DFT results

formula & space group & system & measured & theory & remark & result \\
\hline
rhombohedral ZnGeBr6 & R3 & two-dimensional (2D) nanosheet, 3 monolayers & - & DFT-LDA & doubtful & E_vac − E_VBM 7.10 eV \\
orthorhombic Si3C2Ge & Imm2 & - & - & DFT-LDA & doubtful: it includes the strain energy of another functional's geometry & formation energy per atom 0.11 eV per atom \\
monoclinic SnGeSi2O8 & Pm & - & - & rigid-ion Morse (force field) & - & atomic volume 9.5 Å3/atom \\
trigonal Ga3Al3As5Sb & P3m1 & Ge substitutional on Ga (site 3 of 3), 16.7% Ge-doped & - & DFT (PBE) & - & lattice parameter a 4.141 Å; c-axis length 20.23 Å; ⟨d⟩ from the doped site to its 4 NNs 2.563 Å; relative change in volume per atom 0.849 % \\
orthorhombic perovskite SrHfO3 & Pnma & - & formation enthalpy = -1784 kJ/mol (298 K, Kubaschewski's thermochemical tables) & DFT (PBEsol) & - & formation energy per atom -3.43 eV per atom \\
rock salt ZnO & Fm-3m & Li substitutional on Zn, site fraction 1/16 & - & PET-OMat-S (machine-learned potential) & - & substitution energy E_sub -0.88 eV \\
orthorhombic CaHg & Cmmm & neutral Ca monovacancy, biaxially strained by +1% in the (110) plane, cell of 32 atoms & - & PBE+D3(BJ) & - & average DOS within approximately ±0.4 eV of the Fermi level 0.629 states/eV per atom \\
trigonal Ga2AlSb3 & P3m1 & - & - & PET-MAD-S 1.6 (machine-learned potential) & - & atomic volume 29.1 Å3/atom \\
orthorhombic MoReS4 & Pmma & two-dimensional (2D) nanosheet, 2 monolayers & - & DFT-LDA & - & average DOS within approximately ±0.2 eV of the Fermi level 0.454 states/eV per atom \\
cubic Si3As4 & P-43m & Sn substitutional on As, site fraction 1/16 & - & PW91 & doubtful: it includes the strain energy of another functional's geometry & substitution energy E_sub 0.94 eV \\
α-Sn(110) surface & - & H-capped slab of thickness 7.0 Å & - & PBEsol+D3(BJ) & - & EA 3.83 eV \\
Ni4GeSi3 & R3 & - & - & r2SCAN meta-GGA & - & average DOS within approximately ±0.4 eV of the Fermi level 0.356 states/eV per atom \\
spinel ZnGa2O4 & Fd-3m & - & - & DFT (PBE) & - & computed E_g 2.29 eV \\
HfZrN2 & C2/m & (010) surface, 6.5 Å film & - & DFT (PBE) & - & average DOS within approximately ±0.2 eV of the Fermi level 0.469 states/eV per atom \\
trigonal CaMg2Sb2 & P-3m1 & - & - & rSCAN & - & computed E_g 1.14 eV \\
monoclinic Pt2TiAl6 & C2/m & Pb substitutional on Al (4-fold site), site fraction 1/24 & - & DFT (PBE) & - & lattice parameter a 5.862 Å; cell parameter along the b axis 5.873 Å; c-axis length 10.35 Å; ⟨d⟩ from the doped site to its 4 NNs 2.723 Å; relative change in volume per atom 1.975 % \\